Computed values

PBE+D3(BJ) run on P2Se3 in R-3m finished: cell volume per atom = 20 Å^3/atom
CHGNet 0.3.0 (machine-learned potential) run on FeSe in P63/mmc, uniaxially strained by +1.5% along [1-100] finished: cell volume per atom = 16 Å^3/atom; vs observed: unstrained FeSe (P63/mmc): volume 17.02 Å³/atom (diffraction)
DFT (PBEsol) run on C2N3Nb3Zr2 in R3m, under biaxial strain of +2% in the (11-20) plane finished: cell volume per atom = 12 Å^3/atom
DFT (PBEsol) run on BiNa2NbO6 in R3 finished: cell volume per atom = 12 Å^3/atom
r2SCAN meta-GGA run on rock-salt GeSe finished: cell volume per atom = 22 Å^3/atom; vs observed: GeSe (Pnma): volume 22.57 Å³/atom (diffraction)
r2SCAN+rVV10 run on AsB5GaN5 in P3m1 finished: cell volume per atom = 9 Å^3/atom
DFT (PBEsol) run on O6PbRu2Ti in R3 finished: cell volume per atom = 11 Å^3/atom
PET-OMat-S (machine-learned potential) run on AlCa2NbS6 in R3 finished: cell volume per atom = 24 Å^3/atom
CHGNet 0.3.0 (machine-learned potential) run on Y2Re4SiGeC2 in Amm2, +1.6% biaxial strain in the (001) plane finished: cell volume per atom = 16 Å^3/atom
DFT-LDA run on Li3SrGaTe4 in P-43m finished: cell volume per atom = 30 Å^3/atom
SevenNet-0 (machine-learned potential) run on As2Ga3InSb2 in Cmm2, under biaxial strain of -1% in the (001) plane finished: cell volume per atom = 28 Å^3/atom
DFT (PBE) run on C2K2Pt in P-3m1, uniaxially strained by +1% along [11-20] finished: cell volume per atom = 25 Å^3/atom
DFT (PBE) run on AlInN5Sc3 in Cm finished: cell volume per atom = 11 Å^3/atom
DFT (PBE) run on GeNiSi2Tb3 in Pnma finished: cell volume per atom = 20 Å^3/atom
DFT (PBE) run on Co2MoSi6 in P-3m1, at p = 5 GPa finished: cell volume per atom = 13 Å^3/atom
MACE-MPA-0 (machine-learned potential) run on O5V2 in Cmmm finished: cell volume per atom = 12 Å^3/atom; vs observed: O5V2 (Pmmn): volume 12.65 Å³/atom (diffraction)
PET-MAD-S 1.6 (machine-learned potential) run on AlIn4N2Sb3 in R3m finished: cell volume per atom = 25 Å^3/atom
PBE+U run on CoLi5O4 in Aea2 finished: cell volume per atom = 10 Å^3/atom
DFT (PBEsol) run on O8SiZr3 in P-43m finished: cell volume per atom = 10 Å^3/atom
SevenNet-0 (machine-learned potential) run on Al2O6SnSr in R32 finished: cell volume per atom = 11 Å^3/atom
DFT (PBEsol) run on CdTe4Zn3 in P-43m finished: cell volume per atom = 29 Å^3/atom
DFT (PBE) run on Cu2GaInO4 in P-3m1, under biaxial strain of +2.4% in the (0001) plane finished: cell volume per atom = 13 Å^3/atom
CHGNet 0.3.0 (machine-learned potential) run on Cs3Rb in Fm-3m, under biaxial strain of +2% in the (111) plane finished: cell volume per atom = 110 Å^3/atom
DFT (PBE) run on LiCu2 in I4/mmm finished: cell volume per atom = 13 Å^3/atom
DFT-LDA run on AgCu3O2 in Cmce, under biaxial strain of +2% in the (001) plane finished: cell volume per atom = 13 Å^3/atom
PET-OMat-S (machine-learned potential) run on AsGa3P2 in P3m1, uniaxially strained by +0.75% along [0001] finished: cell volume per atom = 22 Å^3/atom
DFT (PBE) run on Cd2LiGe in F-43m, at 4.5 GPa finished: cell volume per atom = 19 Å^3/atom
DFT (PBEsol) run on Nb3O9Pb2Sn in P-3m1, under biaxial strain of +1.6% in the (0001) plane finished: cell volume per atom = 13 Å^3/atom
PET-OMat-S (machine-learned potential) run on cubic Laves phase Al2Sc, under biaxial strain of +3% in the (001) plane finished: cell volume per atom = 19 Å^3/atom
MACE-MPA-0 (machine-learned potential) run on AgLuV in Fmm2 (remark: doubtful: it relaxed to a cell whose proportions differ from the given one's by over 8%) finished: cell volume per atom = 20 Å^3/atom
DFT (PBE) run on η-AuSn4 in Ccce finished: cell volume per atom = 27 Å^3/atom; vs observed: AuSn4 (Aea2): volume 24.84 Å³/atom (diffraction)
DFT-LDA run on SnMgTe2 in P-6m2, at 1 GPa finished: cell volume per atom = 36 Å^3/atom